DFT results

With HSE06@PBE, we obtain for anatase-type zirconium dioxide a calculated Eg (direct) of 6.146 eV. In the lab, ZrO2 (monoclinic, P21/c) shows a smallest direct gap of 5.3 eV (electron energy loss spectroscopy).
Calculations on the (11-20) surface of WC-type NbN in P-6m2 (7.3 Å film) with rev-vdW-DF2 yield a D(E) averaged from about 0.2 eV below to about 0.2 eV above EF of 0.553 states/eV per atom.
Calculations on the (0 1 0) surface plane of ordered GeS₀.₅Te₀.₅ in Cm, no. 8 (slab thickness = 9.9 Å) with DFT-PBEsol yield an ionization potential of 4.71 eV.
With RPBE, we obtain for the (112̄0) surface plane of As₄FeNi in R3̄m, no. 166 (slab thickness = 8.2 Å) (remark: doubtful) a calculated band gap Eg of 0.00 eV.